Simulation summary

1. intermetallic Th3Au4Sn4 (space group I-42m), (100)-oriented surface: DFT (r2SCAN) work function φ 3.75 eV
2. tungsten osmium nitride W2OsN (space group P63/mmc): DFT (r2SCAN) atomic volume 12.6 Å3/atom
3. TiW2Si3O14 (space group C2): DFT (r2SCAN) atomic volume 15.6 Å3/atom
4. magnesium mercury cadmium sulfide Mg2HgCdS4 (space group I-42m): DFT (r2SCAN) energy separation to the next conduction band at the CBM 2.19 eV, closest approach in energy of the top valence band to the next lower band around the VBM 0.00 eV, smallest principal effective mass of holes 0.99 m₀, largest principal effective mass of holes 1.40 m₀, depth of the highest opposite-spin valence state below the valence band maximum 0.00 eV, energy separation to the next band at the valence band maximum 0.00 eV
5. Ag8CuMg15Ga7TiS32 (space group P1): r2SCANh formation energy from the elements -1.16 eV atom⁻¹
6. barium holmium gallium selenide Ba2HoGaSe5 (space group Cmc21), pair: Ga Ho: a learned potential, in random cells that it relaxed and DFT didn't MLIP ordering energy (MLIP-relaxed cells, no DFT relaxation) 76 meV/atom
7. hexagonal Mn3Sn (space group P63/mmc), (10-10) surface: DFT (r2SCAN) r²SCAN ΔE_ads(O) -1.58 eV, r²SCAN ΔE_ads(C) 1.73 eV, difference in adsorption energies (C minus O) at the r²SCAN level 3.31 eV
8. manganese hafnium oxide MnHfO3 (space group R3c): r2SCAN+U calculated energy gap 3.70 eV
9. LiTa3N4 (space group P-3m1), (0001) surface: DFT (r2SCAN) work function φ 1.87 eV
10. ordered In0.5Ga0.5Te (space group Pnma): r2SCAN+rVV10 formation energy from the elements -0.41 eV atom⁻¹
11. NaAg2MgZnGa3S8 (space group P2): DFT (r2SCAN) calculated energy gap 1.88 eV
12. calcium iridium arsenide Ca4Ir7As6 (space group Im-3m): DFT (r2SCAN) G-modulus 77 GPa, modulus of elasticity 196 GPa
13. hafnium titanium oxide HfTi2O6 (space group Fddd), compare: mixture: RPBE bandgap computed using the RPBE functional 2.42 eV
14. gallium aluminum oxide Ga2Al4O9 (space group P-3c1): DFT (r2SCAN) self-trapped hole (STH) binding energy 0.82 eV, hole polaron level depth (ε_pol − E_VBM) 2.30 eV
15. kesterite Ag2ZnSnTe4: HSE06+D3 calculated lowest direct bandgap 1.01 eV, D_calc 6.17 g/cm^3, formation energy ΔEcp relative to the most competing phases 42 meV/atom
16. Li2ZnS2 (space group P42/nmc): DFT (r2SCAN) atomic volume 17.1 Å3/atom
17. La2Y3Si3C (space group P63/mcm), (20-21) surface: DFT (r2SCAN) γ_surf 0.91 J/m2
18. calcium hafnium oxide CaHf4O9 (space group I-4), ion: Cu, by: interstitial, directions: 1: a search for hops corrected in HSE06 (with a learned potential, which alone relaxed some or all structures) (remark: here with no correction for the supercell's size) lowest barrier to long-range interstitial Cu migration with the HSE06 hybrid functional 1.58 eV
19. manganese titanium oxide MnTiO4 (space group P42/m): r2SCAN+U K0 132 GPa
20. cesium hafnium zirconium nitride CsHf3ZrN5 (space group R3m): r2SCAN+rVV10 magnetization M 0.00 μ_B/atom
21. Be2P2O7 (space group Pnma), (010) surface: DFT (r2SCAN) IP 8.05 eV
22. Hf5BSb3 (space group P63/mcm): DFT (r2SCAN) formation energy from the elements -0.68 eV atom⁻¹
23. neodymium zinc iodide Nd5Zn4I (space group P4/mmm): r2SCAN+rVV10 D_calc 7.15 g/cm^3, formation energy ΔEcp relative to the most competing phases 61 meV/atom, N(EF) 0.80 per eV per atom
24. barium nickel carbide BaNiC2 (space group P4/nmm): DFT (r2SCAN) formation energy from the elements -0.13 eV atom⁻¹
25. silver platinum telluride AgPt4Te4 (space group P-3m1): r2SCAN+D4 K0 74 GPa
26. cesium iridium silicide Cs4IrSi22 (space group P42/mmc): DFT (r2SCAN) D_calc 3.86 g/cm^3, formation energy ΔEcp relative to the most competing phases 86 meV/atom, cohesive energy per atom 4.20 eV atom⁻¹, N(EF) 0.18 per eV per atom
27. TlAl7Cr8Sb8O48 (space group Cmm2): r2SCAN+U (remark: the magnetic order is undecided) largest local moment 1.79 μ_B, μ_0M_s 0.25 T, FM stabilisation energy against the most favourable competing order 0.0 meV per magnetic atom
28. Rb4TiSiAs4 (space group I222): hybrid DFT (HSE06) calculated energy gap 1.36 eV
29. Pb15GdPS15 (space group I4mm): r2SCAN+rVV10 (remark: the magnetic order is undecided) largest local moment 6.97 μ_B, μ_0M_s 0.10 T, FM stabilisation energy against the most favourable competing order -2 meV per magnetic atom
30. ordered Cd0.2Zn0.8Se (space group I-4): r2SCAN+rVV10 calculated energy gap 1.66 eV [observed: Cd0.2Zn0.8Se (alloy, zincblende, F-43m): band gap = 2.37 eV (film, 300 K, spectroscopic ellipsometry)]
31. Zr18O4N17 (space group C2/m): DFT (r2SCAN) magnetization M 0.00 μ_B/atom
32. intermetallic TaIr3Pd2 (space group P-3m1), (0001)-oriented surface: DFT (r2SCAN) γ_surf 1.40 J/m2